Computed values

formula, symmetry, system, theory, remark, result, measured
BaPb2Zr3O9, Amm2, -, GGA-PBE, -, computed band gap 3.30 eV, -
Nb2O5, Pbam, uniaxially strained by -0.5% along [010], CHGNet 0.3.0 (machine-learned potential), doubtful: it relaxed to a cell whose proportions differ from the given one's by over 8%, "energy relative to the unstrained cell 0.019 meV/atom; uniaxial stress, positive in tension -0.061 GPa", -
Pb2BiTaO6, Amm2, -0.75% biaxial strain in the (001) plane, GGA-PBEsol, -, lattice constant a 8.006 Å; lattice constant b 6.279 Å; lattice constant c 6.612 Å; density 8.995 g/cm³; mean distance to the nearest neighbour 2.065 Å; shortest distance from Ta to its first shell of neighbours 1.848 Å, -
Ca2TiMnO6, P4/mmm, pressurized to 12 GPa, LDA, not the ground state, net magnetic moment 0.30 μB/atom, -
MgZn2-type ZrOs2, -, (0001) in-plane biaxial strain of +1.2%, r²SCAN, -, strain normal to the (0001) plane -1.183 %, -
Te-I, -, uniaxially strained by -2% along [1-100], r2SCAN+D4, -, "energy relative to the unstrained cell 0.762 meV/atom; uniaxial stress, positive in tension -0.352 GPa", -
RbO, P-62m, -, LDA, -, volume 19.1 Å³/atom, -
Ni2CuSn, P3m1, -, GGA-PBE, -, lattice constant a 4.240 Å; lattice constant c 10.40 Å; density 9.220 g/cm³; mean distance to the nearest neighbour 2.566 Å; shortest distance from Sn to its first shell of neighbours 2.549 Å; longest distance from Sn to its first shell of neighbours 3.077 Å, -
ordered Cd0.5Zn0.5Te, P6_3mc, -, GGA-PBE, -, computed band gap 0.61 eV, -
BP, -, isolated sheet, GGA-PBEsol, without LO-TO splitting, highest zone-center phonon frequency 969 cm-1, -
AlScGa6N8, C2/m, -, r²SCAN, -, mean distance from the Al site to its 6 nearest neighbours 2.075 Å, -
Ag2Mg2CO, R3m, same cell size and shape as Na2Mg2CO, GGA-PBEsol, -, mean distance to the nearest neighbour 2.281 Å; mean distance from the Ag site to its first shell of neighbours 2.649 Å, -
ordered Mg0.5Zn0.5, Pm-3m, -, LDA, -, density of states within about 0.2 eV of the Fermi level 0.332 states/eV per atom; mean Fermi velocity 13.17 10⁵ m/s, -
LiCoF4, P2_1/c, uniaxially strained by -2% along [100], RPBE, not the ground state, computed band gap 0.17 eV, -
La2MoN2O2, P-6m2, at 1.5 GPa, GGA-PBEsol, -, computed band gap 0.00 eV, -
CuZn2O3, Cm, -, MACE-MPA-0 (machine-learned potential), -, lowest optical phonon at the zone centre (negative if imaginary) 66.99 cm⁻¹, -
MnTe, Fm-3m, -, GGA-PBE, -, volume 23.6 Å³/atom, MnTe (P63/mmc): volume = 26.62 Å³/atom (diffraction)
AgAl3, P4/mmm, -, PET-OMat-S (machine-learned potential), without LO-TO splitting, highest zone-center phonon frequency 294 cm-1, -
ordered Ge0.5Si0.5O2, C2, -, GGA-PBE, -, lattice constant a 9.009 Å; lattice constant b 5.107 Å; lattice constant c 8.498 Å; density 2.798 g/cm³; mean distance to the nearest neighbour 1.683 Å; β of the conventional cell 90.97 °, -
Nb3Cr2In4, P63/mcm, -, GGA-PBE, -, formation energy 0.37 eV/atom, -
CoCuSi2, Pmc2_1, (001) in-plane biaxial strain of +2.25%, GGA-PBEsol, doubtful, energy relative to the unstrained cell 8.446 meV/atom, -
ScGe2SbS5, P3m1, -, HSE06, -, computed smallest direct gap 1.091 eV, -
FePdNi, Imm2, -2% uniaxial strain along [010], LDA, -, net magnetic moment 1.23 μB/atom, -
AlBSb2, R3m, (0001) in-plane biaxial strain of +0.75%, GGA-PBEsol, -, volume 23.7 Å³/atom, -
rock-salt InAs, -, -, GGA-PBE, -, bulk modulus 62 GPa, "bulk modulus = 40.6 GPa (rock-salt, high-pressure phase, extrapolated to zero pressure, EDXD)"
rock-salt SnS, -, -, GGA-PBE, -, volume 25.0 Å³/atom, volume = 24.39 Å³/atom (diffraction)
ZrNb5CN5, P3m1, pressurized to 8 GPa, r²SCAN, -, volume 10.8 Å³/atom, -
Co3NiSi8, Pm-3m, uniaxially strained by +1.6% along [001], PET-MAD-S 1.6 (machine-learned potential), -, volume 12.6 Å³/atom, -
diaspore-type ScHO2, -, -, PBE0, -, computed band gap 7.30 eV, -
YGa3N4, Cmmm, -, LDA, doubtful: it includes the strain energy of another functional's geometry, formation energy -0.70 eV/atom, -
Ni2SeO6, P4_2/mnm, -, PBE+U, -, volume 10.1 Å³/atom, -
scheelite HfGeO4, -, uniaxially strained by -0.5% along [100], GGA-PBE, doubtful, mean electron effective mass 0.73 m_e, -